According to r²SCAN, Sc3Hf3OsSb2 (space group P-62m) has a cell volume per atom of 22.1 Å3/atom.
According to r²SCAN, Be<sub>2</sub>GeSe<sub>4</sub> (space group No. 82) has a cell volume per atom of 20.6 Å3/atom.
At the r2SCAN+rVV10 level, As<sub>2</sub>BeNa (space group No. 129) shows a cell volume per atom of 18.8 Å3/atom.
In experiments on ReSTe (F-43m), the volume is 21.11 Å³/atom (296 K, diffraction). According to r2SCAN+rVV10, ReSTe (space group No. 216) has a cell volume per atom of 21.3 Å3/atom.
Experiment gives Ba2BiSb2 (Immm) a volume of 36.55 Å³/atom (293 K, diffraction). According to r2SCAN+rVV10, Ba2BiSb2 (space group C2/m) has a cell volume per atom of 37.1 Å3/atom.
In the lab, SnWO4 (Pnna) shows a volume of 13.65 Å³/atom (diffraction). According to r²SCAN, tin tungstate (space group No. 13) has a cell volume per atom of 15.6 Å3/atom.
According to r2SCAN+rVV10, HgS<sub>3</sub>Zn<sub>2</sub> (space group No. 44) has a cell volume per atom of 21.2 Å3/atom.
At the r²SCAN level, tin ditelluride (space group No. 156) shows a cell volume per atom of 33.1 Å3/atom.
At the r²SCAN level, Sr4Al6O12Te (space group I-43m) shows a cell volume per atom of 18.0 Å3/atom.
At the r2SCAN+rVV10 level, Br<sub>3</sub>KMg (space group No. 194) shows a cell volume per atom of 29.7 Å3/atom.
According to r2SCAN+rVV10, vanadium dioxyfluoride (space group No. 4) has a cell volume per atom of 12.4 Å3/atom.
At the PBEsol level, LiMgIrGe (space group F-43m) shows a cell volume per atom of 14.2 Å3/atom.
According to HSE06, NaCaGaAs2 (space group Cmc21) has a cell volume per atom of 22.7 Å3/atom.
At the r2SCAN+rVV10 level, AlCu<sub>2</sub>Li (space group No. 225) shows a cell volume per atom of 12.3 Å3/atom.
When Sr2Ge (Pnma) is measured, the volume is 33.67 Å³/atom (diffraction). According to r2SCAN+rVV10, distrontium germanide (space group No. 225) has a cell volume per atom of 36.8 Å3/atom.
Experimentally, CsBF4 (Pnma) has a volume of 18.12 Å³/atom (diffraction). According to r²SCAN, CsBF4 (space group I41/amd) has a cell volume per atom of 17.0 Å3/atom.
At the r²SCAN level, IrPtRa<sub>4</sub> (space group No. 166) shows a cell volume per atom of 47.6 Å3/atom.
According to r2SCAN+D4, Sb2O2(SO4) (space group C2) has a cell volume per atom of 15.4 Å3/atom.
At the r2SCAN+rVV10 level, TlTaBr8 (space group P-1) shows a cell volume per atom of 31.0 Å3/atom.
At the r²SCAN level, LiMgPdSb (space group No. 216) shows a cell volume per atom of 17.8 Å3/atom.
At the r²SCAN level, Ca<sub>3</sub>Co<sub>2</sub>O<sub>6</sub> (space group No. 167) shows a cell volume per atom of 11.1 Å3/atom.
According to r²SCAN, InLa<sub>6</sub>Lu (space group No. 225) has a cell volume per atom of 33.8 Å3/atom.
As measured, WSe2 (P63/mmc) has a volume of 20.26 Å³/atom (diffraction). According to optB86b-vdW, 3R-tungsten diselenide (space group No. 160) has a cell volume per atom of 20.7 Å3/atom.
At the r2SCAN+rVV10 level, BaCd<sub>2</sub>I<sub>6</sub> (space group No. 59) shows a cell volume per atom of 42.7 Å3/atom.
At the r²SCAN level, MgNbNi2Sb2 (space group P-4m2) shows a cell volume per atom of 18.0 Å3/atom.
According to r²SCAN, BaF<sub>6</sub>LuRb (space group No. 149) has a cell volume per atom of 20.6 Å3/atom.
In the lab, NaI (Fm-3m) shows a volume of 33.90 Å³/atom (diffraction). At the r2SCAN+rVV10 level, NaI (space group P63/mmc) shows a cell volume per atom of 32.7 Å3/atom.
At the r²SCAN level, BaF<sub>7</sub>MgSc (space group No. 38) shows a cell volume per atom of 13.6 Å3/atom.
At the r2SCAN+rVV10 level, Br<sub>4</sub>Tl<sub>2</sub>Zn (space group No. 62) shows a cell volume per atom of 32.3 Å3/atom.
At the optB88-vdW level, Ge<sub>4</sub>I<sub>2</sub>Te<sub>3</sub> (space group No. 8) shows a cell volume per atom of 31.0 Å3/atom.
According to r²SCAN, B<sub>4</sub>C<sub>4</sub>SmTh (space group No. 83) has a cell volume per atom of 11.0 Å3/atom.
At the HSE06+D3 level, BrFSn (space group No. 129) shows a cell volume per atom of 20.8 Å3/atom.